Computed values

When α-LaC₂ is calculated with r²SCAN, the B0 is 97 GPa. In experiments on it, the bulk modulus is 76.3 GPa (tetragonal CaC2-type, 300 K, synchrotron powder XRD in diamond anvil cell).

We ran r²SCAN on ThGeO4 [I41/amd] and found that its B0 is 169 GPa. Measurements on ThGeO4 (I41/amd) find a bulk modulus of 184 GPa (zircon, 300 K, high-pressure powder x-ray diffraction).

When monoclinic SrCdB₂O₅ [#15] is calculated with r2SCANh, the electronic part of the relative permittivity (εel) is 3.00, the min ω_opt(Γ) is 68 cm^-1 and the max. Gamma-point phonon frequency (incl. LO/TO splitting) is 1462 cm^-1.

When the (312) facet of tetragonal Fe₆CoSi [#123] is calculated with r²SCAN, the work function Φ is 4.11 eV.